DFT results

Experiment gives Cu2ZnSnSe4 (I-42m) a volume of 22.93 Å³/atom (diffraction).
Q: What does MACE-MPA-0 (machine-learned potential) give for CZTSe (Cu<sub>2</sub>ZnSnSe<sub>4</sub>) (space group #121)?
A: The atomic volume is 23.9 Å^3/atom.

Q: What does r2SCAN+D3(BJ) give for CdSSe4 (space group Pmn21) (+1.6% uniaxial strain along [100], other dimensions held)?
A: The calculated band gap is 0.87 eV.

Q: What does GW (G₀W₀@LDA) give for InGa<sub>2</sub>P<sub>2</sub>As (space group #156) (at 6 GPa)?
A: The calculated direct band gap is 0.891 eV.

Task: estimate the DFT-LDA result for Al<sub>3</sub>P<sub>2</sub>As (space group #156) (remark: without LO-TO splitting).
Answer: ω<sub>max</sub>(Γ) 440 1/cm

Task: estimate the DFT (PBE) result for ordered Cd<sub>0.5</sub>Mg<sub>0.5</sub>S<sub>0.2</sub>Se<sub>0.8</sub> (space group #8).
Answer: D<sub>calc</sub> 4.162 g/cm^3, average nearest-neighbour interatomic distance 2.585 Å, lattice parameter along the a axis 34.95 Å, lattice constant b 4.277 Å, unit-cell edge length c 7.383 Å and β angle of the conventional unit cell 94.16 deg

Q: What does DFT (PBEsol) give for BaPbSn2O6 (space group P4/mmm) (remark: doubtful)?
A: The direction-averaged hole mass m<sub>h</sub> (harmonic mean) is 1.409 m₀.

Q: What does DFT (PBE) give for W3MoO12 (space group P4/mmm) (remark: doubtful: the gap is so narrow that the bands may be crossed or inverted)?
A: The calculated direct band gap is 0.146 eV.

Task: estimate the MACE-MPA-0+D3(BJ) (machine-learned potential) result for AgAuO<sub>8</sub>Br<sub>2</sub> (space group #160).
Answer: atomic volume 26.7 Å^3/atom

Q: What does DFT (PBEsol) give for GaIn<sub>2</sub>ScO<sub>6</sub> (space group #146) (+1% uniaxial strain along [1-100])?
A: The unit-cell edge length c is 14.16 Å, the D<sub>calc</sub> is 6.277 g/cm^3, the average nearest-neighbour interatomic distance is 2.029 Å, the shortest center-to-vertex distance in the Sc coordination polyhedron is 2.045 Å, the maximum distance from Sc to its first-shell neighbors is 2.191 Å and the average strain perpendicular to the loading direction is -0.366 %.

Task: estimate the PBE+U result for Pt<sub>4</sub>Co<sub>3</sub>CaO<sub>12</sub> (space group #204).
Answer: lattice parameter along the a axis 7.625 Å

Task: estimate the DFT (PBE) result for ordered Ba<sub>0.5</sub>Ca<sub>0.5</sub>TiO<sub>3</sub> (space group #123).
Answer: calculated direct band gap 2.096 eV

Task: estimate the DFT-LDA result for WNbS<sub>3</sub>Se (space group #156).
Answer: density of electronic states g(E) within roughly 0.2 eV on either side of the Fermi level 0.449 states/eV per atom

Task: estimate the PBE+D3(BJ) result for MoTaS<sub>4</sub> (space group #187) (-2.4% biaxial strain in the (0001) plane).
Answer: lattice parameter along the a axis 3.151 Å, unit-cell edge length c 12.07 Å, D<sub>calc</sub> 6.486 g/cm^3, average nearest-neighbour interatomic distance 2.418 Å, shortest center-to-vertex distance in the Ta coordination polyhedron 2.437 Å and maximum distance from Ta to its first-shell neighbors 2.437 Å

Task: estimate the GLLB-SC result for PbGe<sub>2</sub>SiS<sub>5</sub> (space group #8).
Answer: calculated direct band gap 1.913 eV

Q: What does DFT (PBEsol) give for Ru<sub>3</sub>TiO<sub>8</sub> (space group #10)?
A: The lattice parameter along the a axis is 4.526 Å, the lattice constant b is 3.051 Å, the unit-cell edge length c is 8.989 Å, the D<sub>calc</sub> is 6.409 g/cm^3, the average nearest-neighbour interatomic distance is 1.942 Å and the β angle of the conventional unit cell is 90.01 deg.

Task: estimate the DFT (PBE) result for ordered In<sub>0.125</sub>Ga<sub>0.625</sub>Al<sub>0.25</sub>P (space group #8).
Answer: atomic volume 21.5 Å^3/atom

Q: What does DFT (PBEsol) give for ordered Sc<sub>0.5</sub>Al<sub>0.5</sub>N (space group #12) (+0.8% biaxial strain in the (010) plane)?
A: The lattice parameter along the a axis is 10.11 Å, the lattice constant b is 3.012 Å, the unit-cell edge length c is 5.301 Å, the D<sub>calc</sub> is 4.171 g/cm^3, the average nearest-neighbour interatomic distance is 2.099 Å and the shortest center-to-vertex distance in the N coordination polyhedron is 2.053 Å.

Task: estimate the WC result for a two-dimensional structure of zirconium nitride chloride (ZrNCl) (-1.2% biaxial strain in its plane).
Answer: electron affinity (EA) 4.37 eV

Q: What does DFT (PBEsol) give for copper manganese tin selenide (Cu<sub>2</sub>MnSnSe<sub>4</sub>) (space group #121) (on the lattice of Cu2MnSnS4)?
A: The density of electronic states g(E) within roughly 0.2 eV on either side of the Fermi level is 0.205 states/eV per atom, the spin polarization ratio near the Fermi energy is 11.04 % and the maximum spin magnetic moment on a single atom is 4.372 μ_B.

When SiO2 (P42/mnm) is measured, the formation enthalpy is -874.4 kJ/mol (stishovite, 298 K).
Q: What does r2SCAN meta-GGA give for rutile-type silica (remark: doubtful: it includes the strain energy of another functional's geometry)?
A: The E<sub>f</sub> is -2.80 eV per atom.

Q: What does DFT (PBE) give for AlSb (space group F-43m) (remark: doubtful: it includes the strain energy of another functional's geometry)?
A: The relative energy vs. the I-4m2 polymorph is -254.0 meV atom⁻¹.

Task: estimate the DFT (PBEsol) result for CuRbH<sub>2</sub>O<sub>2</sub> (space group #5) (on the lattice of KCuH2O2).
Answer: effective mass of electrons 0.77 m₀

In experiments on unstrained FeTaO4 (P42/mnm), the ordered moment is 2.96 μB (for Fe, 77 K).
Task: estimate the DFT (PBE) result for iron(III) tantalate (FeTaO<sub>4</sub>) (space group #14) (+1.2% uniaxial strain along [100]).
Answer: maximum spin magnetic moment on a single atom 3.837 μ_B, elastic strain energy 0.737 meV atom⁻¹ and uniaxial stress σ (positive in tension) 1.946 GPa

Q: What does DFT (PBEsol) give for sodium bismuthate (NaBiO<sub>3</sub>) (space group #161) (on the lattice of NaNbO3) (remark: without LO-TO splitting)?
A: The ω<sub>max</sub>(Γ) is 717 1/cm.